First-principles data

DFT-PBEsol run on Hf5NbAl2C4 (space group P3m1) finished: lattice parameter along the a axis = 3.237 Å, c lattice constant = 19.36 Å
DFT-PBEsol run on GdAl2Si2 (space group P-3m1) finished: lattice parameter along the a axis = 4.179 Å, c lattice constant = 6.550 Å, mass density = 4.482 g/cm3, mean nearest-neighbor separation = 2.587 Å, closest atom–atom distance = 2.497 Å [measured: a = 4.194, c = 6.651 Å (diffraction)]
DFT (r2SCAN) run on Mg2Cd3Se2Te3 (space group Cm) finished: lattice parameter along the a axis = 14.85 Å, cell length b = 4.481 Å, c lattice constant = 10.95 Å
r²SCAN+D3(BJ) run on 4H-SnS2, Cd-on-Sn substitution, 1 in 18 finished: lattice parameter along the a axis = 3.665 Å, c lattice constant = 11.84 Å, ⟨d⟩ from the doped site to its 6 NNs = 2.617 Å, ΔV/V (per-atom volumes) = -0.414 %
DFT (r2SCAN) run on Bf-TiB finished: lattice parameter along the a axis = 3.278 Å, cell length b = 8.472 Å, c lattice constant = 3.048 Å, mass density = 4.604 g/cm3, mean nearest-neighbor separation = 2.085 Å, closest atom–atom distance = 1.817 Å [measured: TiB (Pnma): density = 4.57 g/cm³]
DFT-PBEsol run on UPt (space group Cmcm) (remark: doubtful: this method may have relaxed the cell to another structure than the given one) finished: lattice parameter along the a axis = 4.429 Å, cell length b = 9.185 Å, c lattice constant = 3.973 Å, mass density = 17.80 g/cm3, mean nearest-neighbor separation = 2.619 Å, closest atom–atom distance = 2.619 Å [measured: a = 3.703, b = 10.792, c = 4.391 Å (diffraction, on the paper's own axes)]
DFT (r2SCAN) run on ScRhGaAl4 (space group P4/mmm), Zn-on-Al substitution, 1 in 16 finished: lattice parameter along the a axis = 4.182 Å, c lattice constant = 6.691 Å, ⟨d⟩ from the doped site to its 11 NNs = 2.810 Å, ΔV/V (per-atom volumes) = -0.159 %
DFT (r2SCAN) run on Cd6HgSeTe6 (space group R3m) finished: lattice parameter along the a axis = 4.599 Å, c lattice constant = 78.72 Å
DFT (r2SCAN) run on Ta5C2N3 (space group P-6m2) finished: lattice parameter along the a axis = 2.984 Å, c lattice constant = 14.38 Å
DFT (r2SCAN) run on corundum-type In2S3 finished: lattice parameter along the a axis = 6.602 Å, c lattice constant = 17.73 Å [measured: a = 6.561, c = 17.57 Å (diffraction)]
DFT-PBEsol run on Zn2SiO4-V (space group Imma), Nb substituting for Si, 1 in 4 finished: lattice parameter along the a axis = 5.834 Å, cell length b = 11.86 Å, c lattice constant = 8.407 Å, ⟨d⟩ from the doped site to its 4 NNs = 1.910 Å, ΔV/V (per-atom volumes) = 4.459 %
DFT (r2SCAN) run on stannite Cu2HgSiTe4 (space group I-42m), Pb substituting for Cu, 1 in 10 finished: lattice parameter along the a axis = 6.266 Å, c lattice constant = 11.86 Å, ⟨d⟩ from the doped site to its 4 NNs = 3.086 Å, ΔV/V (per-atom volumes) = 3.940 %
DFT (r2SCAN) run on MgCd2Zn2O5 (space group Cm) finished: lattice parameter along the a axis = 5.859 Å, cell length b = 16.80 Å, c lattice constant = 3.335 Å
DFT (r2SCAN) run on Sr2Bi2O5 (space group P2_1/c), Sb-on-Bi substitution, 1 in 8 finished: lattice parameter along the a axis = 7.158 Å, cell length b = 7.043 Å, c lattice constant = 6.277 Å, ⟨d⟩ from the doped site to its 4 NNs = 2.155 Å, ΔV/V (per-atom volumes) = -0.463 %
DFT (r2SCAN) run on hexagonal WC (space group P-6m2), Ti-on-W substitution, 1 in 18 finished: lattice parameter along the a axis = 2.915 Å, c lattice constant = 2.831 Å, ⟨d⟩ from the doped site to its 6 NNs = 2.223 Å, ΔV/V (per-atom volumes) = 0.047 %
DFT (r2SCAN) run on Zn2SeTe (space group Pmm2), P-on-Se substitution (site 2 of 2), 1 in 6 finished: lattice parameter along the a axis = 4.141 Å, cell length b = 12.39 Å, c lattice constant = 5.896 Å, ⟨d⟩ from the doped site to its 4 NNs = 2.327 Å, ΔV/V (per-atom volumes) = -1.311 %
DFT (r2SCAN) run on SnPb5S3Te3 (space group Cm) finished: lattice parameter along the a axis = 23.25 Å, cell length b = 4.407 Å, c lattice constant = 7.663 Å, mass density = 7.265 g/cm3, mean nearest-neighbor separation = 2.894 Å, angle between the a and c axes of the conventional cell = 108.0 deg
DFT (r2SCAN) run on NbRu3Co2Al4 (space group P4mm) finished: lattice parameter along the a axis = 3.007 Å, c lattice constant = 14.58 Å
DFT (r2SCAN) run on Ag3PS4 (space group Pmn2_1), Al-on-P substitution, 1 in 4 finished: lattice parameter along the a axis = 7.635 Å, cell length b = 6.851 Å, c lattice constant = 6.632 Å, ⟨d⟩ from the doped site to its 4 NNs = 2.239 Å, ΔV/V (per-atom volumes) = 1.016 %
DFT (r2SCAN) run on Pb5S2Se3 (space group C2/m) finished: lattice parameter along the a axis = 7.466 Å, cell length b = 4.310 Å, c lattice constant = 17.77 Å
r²SCAN+rVV10 run on Pt2Te3 (space group C2/m), Mg-on-Pt substitution (next to 3 Pt and 3 Te), 1 in 12 finished: lattice parameter along the a axis = 7.003 Å, cell length b = 4.043 Å, c lattice constant = 17.31 Å, ⟨d⟩ from the doped site to its 6 NNs = 2.797 Å, ΔV/V (per-atom volumes) = 1.051 %
DFT (r2SCAN) run on MgCo3O6 (space group C2/m) finished: lattice parameter along the a axis = 4.829 Å, cell length b = 8.340 Å, c lattice constant = 5.071 Å
DFT (r2SCAN) run on HgZn7S8 (space group Cm) finished: lattice parameter along the a axis = 26.21 Å, cell length b = 3.841 Å, c lattice constant = 6.678 Å
DFT-PBEsol run on Mg2RuH6 (space group Fm-3m) finished: lattice parameter along the a axis = 6.578 Å
hybrid DFT (HSE06) run on ferroelectric orthorhombic HfO2, Si-on-O substitution (3-fold site), 1 in 16 finished: lattice parameter along the a axis = 5.309 Å, cell length b = 5.111 Å, c lattice constant = 5.143 Å, ⟨d⟩ from the doped site to its 3 NNs = 2.294 Å, ΔV/V (per-atom volumes) = 4.168 %
DFT (r2SCAN) run on Ti3MoRu2 (space group P4/mmm), Au-on-Ru substitution, 1 in 8 finished: lattice parameter along the a axis = 3.098 Å, c lattice constant = 9.390 Å, ⟨d⟩ from the doped site to its 8 NNs = 2.745 Å, ΔV/V (per-atom volumes) = 1.245 %
DFT (r2SCAN) run on infinite-layer SrCuO2, As-on-Cu substitution, 1 in 8 finished: lattice parameter along the a axis = 3.921 Å, c lattice constant = 3.457 Å, ⟨d⟩ from the doped site to its 4 NNs = 1.931 Å, ΔV/V (per-atom volumes) = 1.084 %
DFT (r2SCAN) run on Pd3In (space group Pm-3m) finished: lattice parameter along the a axis = 4.005 Å, mass density = 11.22 g/cm3, mean nearest-neighbor separation = 2.832 Å, average distance d_avg from Pd to the 12 nearest atoms = 2.832 Å
DFT (r2SCAN) run on In2Ga3As4Sb (space group F222), Zn-on-In substitution, 1 in 6 finished: lattice parameter along the a axis = 5.837 Å, cell length b = 5.839 Å, c lattice constant = 30.10 Å, ⟨d⟩ from the doped site to its 4 NNs = 2.531 Å, ΔV/V (per-atom volumes) = -1.927 %
DFT (r2SCAN) run on CoPt4Ni4 (space group I4/mmm) finished: lattice parameter along the a axis = 7.969 Å, c lattice constant = 3.688 Å
r²SCAN+D3(BJ) run on Hf2TiTe6 (space group P-3m1) finished: lattice parameter along the a axis = 3.909 Å, c lattice constant = 20.02 Å
DFT-PBEsol run on Pt3Cu, thin (110)-oriented layer, about 10 Å thick ({100} on the underlying cubic axes) finished: lattice parameter along the a axis = 3.861 Å, cell length b = 7.598 Å, mean nearest-neighbor separation = 2.638 Å, thickness d from the bottommost to the topmost atom = 7.648 Å